First-principles data

SevenNet-0 (machine-learned potential) gives Zn2GeSiN4 (#7) (+2% uniaxial strain along [001]) a strain energy per atom of 3.209 meV atom⁻¹ and a uniaxial normal stress (compression negative) of 4.690 GPa. DFT (PBEsol) predicts that TaNbMoP3 (#38) (+2% uniaxial strain along [100], other dimensions held) has a calculated E_g of 0.0 eV. In experiments on LiH2N (I-4), the highest zone-centre phonon is 3310 cm⁻¹ (powder, FT-IR transmission). PBE+D3(BJ) predicts that LiH2N (P-421m) (remark: without LO-TO splitting) has a highest optical phonon frequency at Γ of 3314 cm^-1. In experiments on LiIn (Fd-3m), the volume is 19.53 Å³/atom (diffraction). DFT (r2SCAN) predicts that LiIn (Fd-3m) has a V/N of 20 Å³/atom.